DFT results

ordered Cs0.5Rb1.5CuAs [#6], neutral cesium-on-rubidium antisite defect (next to 4 As, 2 Cs, 4 Cu and 4 Rb), 32-atom cell
functional: r²SCAN
average outward displacement of the defect's nearest neighbors: 0.025 Å
greatest distance moved by any host atom: 0.110 Å

NdCoAsO [#129]
functional: r²SCAN
net magnetic moment μ: 0.92 μ_B/atom

Mg14ZnSi [#187], neutral magnesium monovacancy (next to 10 Mg, 1 Si and 1 Zn), 32-atom cell
functional: r²SCAN
average outward displacement of the defect's nearest neighbors: -0.028 Å
greatest distance moved by any host atom: 0.192 Å

YNi6Ge6 [#191]
functional: GGA-PBEsol
DOS within ~0.4 eV of EF: 0.532 states/eV per atom
polycrystalline shear modulus in the Voigt-Reuss-Hill approximation: 70.67 GPa
Young's modulus (Voigt–Reuss–Hill average): 184.2 GPa
elastic stiffness c11: 229.8 GPa
elastic stiffness c12: 113.3 GPa
elastic stiffness c13: 93.07 GPa

Zr3Sn [#221]
functional: PET-OMAD-S (machine-learned potential)
atomic volume: 21.3 Å³ per atom
expt.: Zr3Sn (Pm-3n): volume = 22.31 Å³/atom (diffraction)

CuHg2InSe4 [Cm], (010) surface, 10.5 Å film
functional: r²SCAN
VBM depth below vacuum: 5.07 eV

ZrRu2Ge2 [#139]
functional: r²SCAN
DOS within ~0.4 eV of EF: 0.419 states/eV per atom
polycrystalline shear modulus in the Voigt-Reuss-Hill approximation: 63.33 GPa
Young's modulus (Voigt–Reuss–Hill average): 170.2 GPa
elastic stiffness c11: 256.5 GPa
elastic stiffness c12: 151.2 GPa
elastic stiffness c13: 133.4 GPa

CaC6 [#194], boron atom occupying a carbon lattice site, 2.08% B
functional: HSEsol
DOS within ~0.4 eV of EF: 0.163 states/eV per atom

SiSTe [#14]
functional: HSE06+D3
unit-cell edge length a: 7.606 Å
cell length b: 7.800 Å
lattice constant c: 6.711 Å
mass per unit volume: 3.414 g/cm³
⟨dNN⟩: 2.255 Å
lattice parameter β (conventional cell): 113.4 degrees

ordered Pb3SnSe3.5Te0.5 [#6], antimony atom occupying a selenium lattice site (site 4 of 7), 1 in 14
functional: vdW-DF3-opt2
remark: doubtful: it includes the strain energy of another functional's geometry
substitution energy E_sub: 1.57 eV

Sc4Co3Zn [P4/mmm], Al substituting for Zn, 1 in 4
functional: r2SCAN+rVV10
remark: doubtful: it includes the strain energy of another functional's geometry
substitution energy E_sub: -0.27 eV

ordered CoSi0.75Ge0.25 [#8]
functional: PET-OMat-S (machine-learned potential)
E_f: -0.41 eV per atom

TaMoS4 [P-6m2], I substituting for S (next to 3 Mo), 1 in 16
functional: PET-MAD-S 1.6 (machine-learned potential)
remark: doubtful: it includes the strain energy of another functional's geometry
substitution energy E_sub: 1.63 eV

MgCd4S3Se2 [Cm], Mn substituting for Cd (next to 4 Se), 1 in 12
functional: B3PW91
calculated widest band gap in the vicinity of the Fermi level: 1.958 eV
calculated gap between the highest occupied and lowest unoccupied levels: 1.958 eV
total spin moment per cell: 5 μB
max. atomic spin moment ms: 4.432 μB

MnGa2SbO8 [#65]
functional: r²SCAN
DOS within ~0.4 eV of EF: 0.263 states/eV per atom
spin polarization ratio near the Fermi energy: 73.96 %
max. atomic spin moment ms: 2.432 μB

IrIn2BiO8 (010) surface [#65], 10.4 Å film
functional: HSE
remark: not the ground state
max. atomic spin moment ms: 0.988 μB

cobalt trichloride [#148], 2D form, 3 layers
functional: HSE12s
E_vac − E_CBM: 4.76 eV

Ba3CaAu [#221], neutral calcium monovacancy, 35-atom cell
functional: GGA-PBEsol
DOS within ~0.4 eV of EF: 1.169 states/eV per atom

Hf2Ni (101) surface [#140], 10.0 Å film
functional: LDA
remark: doubtful: it includes the strain energy of another functional's geometry
surface energy γ: 2.19 J m-2

ordered BaCd0.5Zn0.5OS (11-20) surface [#156], 4.1 Å film
functional: HISS
E_vac − E_CBM: 1.44 eV

NbZnGa (100) surface [#129], 9.2 Å film
functional: HSE
work function φ: 4.33 eV

Ti2CuAl3 [P3m1]
functional: r2SCAN-L
remark: doubtful: it includes the strain energy of another functional's geometry
E_f: -0.16 eV per atom

TeSe2, Ga substituting for Te in a sheet, 1 in 16
functional: SevenNet-l3i5 (machine-learned potential)
substitution energy E_sub: -0.82 eV

TaRu3 (0001) surface [#166], 21.9 Å film
functional: HSE
remark: doubtful: it includes the strain energy of another functional's geometry
surface energy γ: 2.40 J m-2